Calculated properties

crystal  symmetry  system  method  remark  result  expt.
gallium orthovanadate  P2/c  -  r2SCAN0  -  calculated energy gap 3.81 eV  -
Sc-Ti-Au compound ScTiAu2  P2/m  superlattice with a 2 + 2 repeat  SevenNet-l3i5 (machine-learned potential)  -  modulus of rigidity (Hill average) 24.70 GPa; VRH Young's modulus 69.09 GPa; ν_VRH 0.398; longitudinal wave velocity of the polycrystalline aggregate 3.664 km/s; speed of sound (shear waves, polycrystal) 1.506 km/s; Debye characteristic temperature from elastic data 191.7 K  -
InGa2AsPSb  Pmm2  superlattice with a 1 + 1 repeat  DFT (r2SCAN)  -  average distance between P and its 4 nearest neighbours 2.458 angstrom  -
fluorite-type PtIn2  -  -  HSE12s  -  electronic density of states near the Fermi level (within about 0.4 eV) 0.328 states/eV per atom; modulus of rigidity (Hill average) 33.18 GPa; VRH Young's modulus 90.22 GPa; elastic stiffness c11 147.5 GPa; elastic stiffness c12 86.66 GPa; elastic stiffness c44 35.16 GPa  -
MgTaAu2  P4/mmm  -  hybrid DFT (HSE06)  doubtful: it includes the strain energy of another functional's geometry  formation enthalpy -0.25 eV atom⁻¹  -
Sr2H2O2ClBr  P3m1  -  MACE-MPA-0 (machine-learned potential)  -  elastic stiffness c44 10.46 GPa; ν_VRH 0.310; longitudinal wave velocity of the polycrystalline aggregate 3.991 km/s; speed of sound (shear waves, polycrystal) 2.094 km/s; Debye characteristic temperature from elastic data 256.6 K  -
Cu2C2N2SeS  P3m1  superlattice with a 1 + 1 repeat  r2SCAN-L  -  directional harmonic mean hole mass ⟨1/mh*⟩⁻¹ 0.681 m₀  -
Zr4CN2  I-4m2  -  DFT (r2SCAN)  -  mass per unit volume 6.752 g/cm³; average distance from each atom to its closest neighbor 2.266 angstrom; cell length a 4.616 angstrom; c 9.349 angstrom; average distance between Zr and its 4 nearest neighbours 2.304 angstrom  -
2H-metallic silver  -  -  DFT (r2SCAN)  -  cell length a 2.908 angstrom; c 4.735 angstrom; mass per unit volume 10.33 g/cm³; average distance from each atom to its closest neighbor 2.902 angstrom; average distance between Ag and its 12 nearest neighbours 2.905 angstrom  a = 2.93, c = 4.79 Å (diffraction); Ag (cubic close-packed, Fm-3m): density = 10.5 g/cm³
CsMnBr3  P63/mmc  -  SOGGA  not the ground state  net magnetization 1.00 μ_B/atom  -
Pt-Rh-Mg-In compound Pt3Rh3Mg4In2  P4/mmm  superlattice with a 1 + 1 repeat  PET-OMat-S (machine-learned potential)  -  modulus of rigidity (Hill average) 52.35 GPa; VRH Young's modulus 137.7 GPa; elastic stiffness c11 203.4 GPa; elastic stiffness c12 62.93 GPa; elastic stiffness c13 109.8 GPa; elastic stiffness c33 148.4 GPa  -
Au-Sn compound AuSn2  Fm-3m  -  DFT (r2SCAN)  -  electronic density of states near the Fermi level (within about 0.4 eV) 0.467 states/eV per atom  -